Simulation summary

r2SCAN+rVV10 gives Li2BaSiTe4 (I-42m) a bulk modulus of 30 GPa.
r²SCAN gives Ir₂TiMg (Fm-3m) a net magnetic moment of 0.00 μB/atom.
derived from AMSET without the carriers' screening of phonons (r2SCAN's bands fitted to HSE06's, with spin-orbit coupling), and from the phonons' Boltzmann equation (r2SCAN+rVV10) gives Ge₂Te₃ (R-3) (temperature: 300) a peak figure of merit with electrons at 600 K for the lattice scaled from 300 K of 4.37.
r²SCAN gives CoTiN2 (C2/m) a bulk modulus of 243 GPa.
r2SCAN+rVV10 predicts that Ru₄Ag₃Te₈SBr (Pmn2₁) has a net magnetic moment of 0.00 μB/atom.
HSE gives Be2PN3 (Cmc21) a calculated least direct gap of 6.48 eV.
r²SCAN gives ZrSc₂N₃ (P-3m1) a formation energy of -2.13 eV/atom.
Eliashberg theory (on r2SCAN's linear response, with PBEsol's spin-orbit correction) predicts that WTa₉ (P4/mmm) (spin-orbit: if heavy) has a superconducting temperature by isotropic Eliashberg theory of 6.7 K, a superconducting temperature by anisotropic Eliashberg theory in r2SCAN, with any correction for spin-orbit coupling of 6.9 K, an electron-phonon coupling λ of 0.89, a logarithmic mean energy of the phonons that couple in r2SCAN, with any correction for spin-orbit coupling of 12.5 meV, a Sommerfeld coefficient γ in r2SCAN, with any correction for spin-orbit coupling of 52.07 mJ/(mol K²) and a London penetration depth without defects in r2SCAN, with any correction for spin-orbit coupling of 36 nm.
r2SCAN, from the optical spectrum gives Pt₇Cs₆Ge₇ (P-6) a plasma energy of the free electrons of 2.64 eV.
r2SCAN+rVV10 gives MgSi₅P₂ (P-4m2) a formation energy of -0.20 eV/atom.
r2SCAN+rVV10 predicts that TlAg₇Se (I4/mmm) has a volume of 19.4 Å³/atom.
r2SCAN+rVV10 gives LiHf4Te8 (C2/m) a shear modulus of 24 GPa and a Young's modulus of 58 GPa.
G0W0 with the Bethe-Salpeter equation (from r2SCAN) predicts that K2NaAlH2F4 (I4/mmm) has an energy of the lowest direct exciton by G0W0 and the Bethe-Salpeter equation of 8.63 eV and a calculated binding energy of the exciton that the optical gap counts of 1.53 eV.
r²SCAN gives Ni₄Co₃Fe (I4/mmm) a volume of 10.8 Å³/atom.
r²SCAN predicts that AgBiTe2 (R-3m) (carriers: electrons, per-atom: 0.1) has a superconducting temperature with 0.1 electrons per atom in r2SCAN of 0.2 K, a superconducting temperature by anisotropic theory with 0.1 electrons per atom in r2SCAN of 0.2 K, an electron-phonon coupling λ with 0.1 electrons per atom in r2SCAN of 0.36 and a logarithmic mean energy of the phonons that couple with 0.1 electrons per atom in r2SCAN of 8.6 meV.
r²SCAN gives a GaScBiO₄(01-15) slab (R-3m) a work function of 3.20 eV.
r²SCAN gives Cu₃Ge (P6₃/mmc) a formation energy of 0.09 eV/atom.
r²SCAN predicts that MoSi₁₂As₆ (R-3) has a volume of 22.0 Å³/atom.
Meep, on r2SCAN with the gap of HSE06 predicts that NbTaTiO₄N₂ (P-1) has an efficiency of a flat lens's zone at 532 nm of 80 %.
HSE gives SnZrO₄ (P2/c) a net magnetic moment of 0.00 μB/atom.
HSE06 with spin-orbit coupling where it matters, at 300 K gives MgSi₇C₇ (P3m1) a density-of-states mass of the holes in HSE06 of 2.84 mₑ.
PBEsol, from the optical spectrum gives ZrScN₂ (P6₃/mmc) (wavelength: 633, thickness: 10) a plasma energy of the free electrons of 4.24 eV.
HSE gives Hf₃Ca₂O₈ (R-3m) a calculated band gap of 5.77 eV.
Meep, on r2SCAN predicts that Pt₃Sc₂Lu (Cmmm) has a contrast of the mask's dense lines of 92.7 % and a mask's difference in best focus between two pitches of 8.4 nm.
r2SCAN+rVV10 predicts that a ZnSb₂(102) slab (P4₃2₁2) has a surface energy of 0.65 J/m2.
r2SCAN+rVV10 predicts that IrTe₃ (Pnnm) has a net magnetic moment of 0.00 μB/atom.
r²SCAN predicts that PbP2N4 (Ama2) has a density of 6.19 g/cm³, an energy above competing phases of -91 meV/atom and a cohesive energy of 4.52 eV/atom.
r²SCAN predicts that CdCu₂SiTeSe₃ (Cm) has a net magnetic moment of 0.00 μB/atom.
r2SCAN+rVV10 predicts that Al6Sb4Te3 (Cc) has a bulk modulus of 42 GPa.
r²SCAN gives Mg2In3AlO8 (C2/m) a shear modulus of 66 GPa and a Young's modulus of 174 GPa.
In experiments on TaGe2 (P6222), the volume is 15.79 Å³/atom (diffraction). r²SCAN gives TaGe₂ (P6₂22) a volume of 16.0 Å³/atom.
r2SCAN0 predicts that AlY₂Te₂I₅ (C2/m) has a calculated least direct gap of 3.96 eV, a density of 4.31 g/cm³ and an energy above competing phases of 34 meV/atom.